compound & space group & case & observed & functional & remark & calculated bandgap [eV] \\
\hline
Ga4AlP5 & I-4m2 & - & - & DD-r2SCANH & - & 2.4 \\
LaAuGa$_{6}$ & P4/mmm & - & - & HSE12s & - & 0.0 \\
theta-Al$_{2}$O$_{3}$ & C2/m & at 3 GPa & Al2O3 (θ, C2/m) at ambient pressure: band gap = 7.4 eV & GLLB-SC & - & 8.3 \\
OsRuP$_{4}$ & P2/m & on the lattice of OsRuAs4 & - & PBEsol+DMFT & - & 0.5 \\
CsRb$_{3}$S$_{2}$ & P-4m2 & - & - & TASK & - & 4.5 \\
BaAgGe$_{3}$ & I4mm & - & - & vdW-DF-C09 & - & 0.0 \\
SrMg$_{2}$Bi$_{2}$ & I4/mmm & - & - & MN15 & - & 1.1 \\
ScIn$_{3}$GaN$_{5}$ & R3m & - & - & GW (G0W0 from HSE06) & - & 1.4 \\
KLi2F3 & Immm & +0.8% biaxial strain in the (010) plane & - & HISS & - & 10.6 \\
ZrPtPdZn & Imm2 & - & - & MS-B86bl & - & 0.0 \\
Hg$_{3}$Zn$_{3}$Se$_{4}$Te$_{2}$ & Cm & at 2 GPa & - & LDA & - & 0.0 \\
ScRhGaAl4 & P4/mmm & - & - & HSE06 & - & 0.0 \\
TiAu5 & P-62m & on the lattice of ScAu5 & - & HISS & - & 0.0 \\
tetragonal ZrO$_{2}$ & - & +1% biaxial strain in the (100) plane & unstrained ZrO2 (tetragonal, P42/nmc): band gap = 5.8 eV & HSE06 & - & 5.7 \\
NaRuF₆ & R3̄ & - & - & HISS & doubtful: it relaxed to a cell whose proportions differ from the given one's by over 8% & 5.0 \\
SrO & P6$_{3}$/mmc & - & SrO (Fm-3m): band gap = 5.8 eV & HSE06 & - & 4.5 \\
InGa$_{2}$N$_{2}$As & P3m1 & +2.4% biaxial strain in the (10-10) plane & - & HISS & - & 0.0 \\
HfAuAl & F-43m & - & - & HSE12s & - & 0.8 \\
Sc$_{6}$BCSn$_{2}$ & Fm-3m & - & - & WC & - & 0.0 \\
NbNi & P4/mmm & on the lattice of NbPt & - & LDA & - & 0.0 \\
LuScAu2O6 & P2/m & +4.5% biaxial strain in the (100) plane & - & HSE06 & - & 1.3 \\
Ti$_{3}$FeAl$_{4}$ & P4/mmm & on the lattice of Mn3FeAl4 & - & r2SCAN & doubtful: it relaxed to a cell whose proportions differ from the given one's by over 8% & 0.0 \\
Ga$_{7}$Sb$_{5}$As$_{2}$ & R3m & at 2 GPa & - & PBEsol & - & 0.0 \\
PdPtNi2 & P4/mmm & - & - & HSE06 & - & 0.0 \\
RbCuTe & P-6m2 & on the lattice of KCuTe & - & evGW0@r2SCAN & - & 1.6 \\
CsZnSb & P6$_{3}$/mmc & - & - & TASK & - & 1.4 \\
Ga$_{5}$B$_{3}$P$_{8}$ & R3m & on the lattice of Ga5B3As8 & - & r2SCAN & - & 0.9 \\
Li$_{2}$O & Pnma & -0.8% uniaxial strain along [100] & unstrained Li2O (Fm-3m): band gap = 8.0 eV (single crystal) & LC-ωPBE & - & 13.2 \\
TeAt & P-1 & - & - & r2SCAN+rVV10 & - & 0.0 \\
PdNiSi$_{4}$ & R-3m & - & - & revTPSS & - & 0.0 \\
1T-TiS$_{2}$ & - & +2% uniaxial strain along [11-20], other dimensions held & TiS2 (P-3m1): band gap = 0.3 eV (give or take 0.1, an indirect gap, at an unstated temperature, by angle-resolved photoemission, on a nearly stoichiometric sample) & r2SCAN+D3(BJ) & - & 0.2 \\
HfPdCuIn & F-43m & +4.5% biaxial strain in the (110) plane, other dimensions held & - & r2SCAN-L & - & 0.0 \\